Computed values

compound & space group & case & functional & cell volume per atom [A^3/atom] & lab value \\
\hline
NbVW$_2$ & P4/mmm, No. 123 & - & LDA & 15.0 & - \\
SrRuRhSi2 & I-4m2 & - & MS2 & 17.7 & - \\
Rh2AgIn3 & P4/mmm & - & PBEsol & 17.2 & - \\
CaAu4Sb2 & R-3m & - & mBEEF & 22.6 & - \\
MoO$_3$ & Cc, No. 9 & - & PET-MAD-S 1.6 (machine-learned potential) & 13.2 & MoO3 (Pnma): volume 12.68 Å³/atom (293 K, diffraction) \\
NaGaIn$_2$Cl$_6$ & R$\bar{3}$, No. 148 & - & HSE06 & 26.8 & - \\
NbZrTa$_2$Si$_2$ & Fmm2, No. 42 & - & r2SCAN & 16.8 & - \\
Ti$_2$VC$_3$ & P$\bar{3}$m1, No. 164 & - & PET-OMAD-S (machine-learned potential) & 9.5 & - \\
Hf$_8$Rh$_2$AgAu & I4/mmm, No. 139 & under biaxial strain of -1% in the (110) plane & r²SCAN-L & 19.4 & - \\
TaNbRu$_4$Pt$_2$ & I4/mmm, No. 139 & - & mBEEF & 14.4 & - \\
MoReS$_3$Te & P3m1, No. 156 & - & HSE06+D3(BJ) & 17.7 & - \\
SrAg2PtGe & I4mm & - & PBEsol & 20.6 & - \\